Simulation summary

CuMnO2 in C2/m, no. 12 by rVV10 → K0 114 GPa; vs expt.: bulk modulus = 116 GPa (monoclinic distorted delafossite, powder, synchrotron XRD in diamond anvil cell)
cubic SrCl2 by GGA-PBEsol → K0 38 GPa; vs expt.: bulk modulus = 33.5 GPa (fluorite, 300 K, adiabatic, from single-crystal constants, pulse ultrasonic elastic constants)
fluorite EuF2 by vdW-DF3-opt2 → K0 74 GPa; vs expt.: bulk modulus = 64.4 GPa (fluorite, single crystal, 300 K, adiabatic, from single-crystal constants, ultrasonic pulse)
BiMn2O5 in Pbam by vdW-DF2 → K0 125 GPa; vs expt.: bulk modulus = 138 GPa (synchrotron powder XRD in diamond anvil cell)
Cs2AgBiBr6 double perovskite by GGA-PBE → K0 20 GPa; vs expt.: bulk modulus = 27.3 GPa
mullite-type Bi2Ga4O9 by r2SCAN0 → K0 113 GPa; vs expt.: bulk modulus = 102 GPa (synchrotron powder XRD in diamond anvil cell)
perovskite KMgF3 in Pm-3m by PET-MAD, Reuss's bound at 300 K, on a structure that the potential relaxed and DFT didn't → K0 74 GPa; vs expt.: bulk modulus = 75.1 GPa (adiabatic)
zinc-blende GaP by PET-OMAD, Reuss's bound at 300 K, on a structure that the potential relaxed and DFT didn't → K0 77 GPa; vs expt.: bulk modulus = 88 GPa (zincblende)
NaSi3BO8 in P-1, no. 2 by SCAN, Reuss's bound, as under hydrostatic pressure → K0 71 GPa; vs expt.: bulk modulus = 69.8 GPa (triclinic feldspar, B ordered in T1o, single crystal, 300 K, high-pressure single-crystal X-ray diffraction)
cubic elpasolite Cs2KMnF6 by HSEsol → K0 39 GPa
rock-salt CrN in Fm-3m, no. 225 by B3LYP → K0 257 GPa; vs expt.: bulk modulus = 257 GPa (powder, 300 K, synchrotron X-ray diffraction in a large-volume press)
orthorhombic LaGaO3 in Pnma by r2SCANh → K0 186 GPa; vs expt.: bulk modulus = 165 GPa (second-order Birch-Murnaghan fit to published V-P data)